Q: What does DFT (PBEsol) give for Ti2MnZnAl4 (P4/mmm)?
A: The shear modulus is 83 GPa and the elastic modulus (E) is 200 GPa.

Q: What does r²SCAN+rVV10 give for AgHgSe2 (R-3m)?
A: The formation energy ΔEcp relative to the most competing phases is 86 meV/atom and the electronic density of states at the Fermi level N(EF) is 0.51 per eV per atom.

Task: estimate the r²SCAN+U result for Mo4O11 (Pc).
Answer: V/N 15.1 Å³/atom
In experiments on Mo4O11 (Pna21), the volume is 15.03 Å³/atom (diffraction).

Task: estimate the DFT (r2SCAN) result for Cr4B (Cmcm).
Answer: maximum local magnetic moment 2.36 Bohr magnetons, μ0M 0.00 T, magnitude of the spin polarization at the Fermi level 0.00 % and energetic preference for ferromagnetism over the lowest-lying alternative ordering -169 meV per magnetic atom